Simulation summary

1. cubic GaAs, biaxial ε∥ = +1%, (001) plane: DFT-PBE frequency of the lowest Γ-point optical mode (negative values denote imaginary frequencies) 252.0 cm^-1
2. CdI2-type SnSe₂: rev-vdW-DF2 volume per atom 26 Å3/atom; vs measured: volume = 25.73 Å³/atom (diffraction)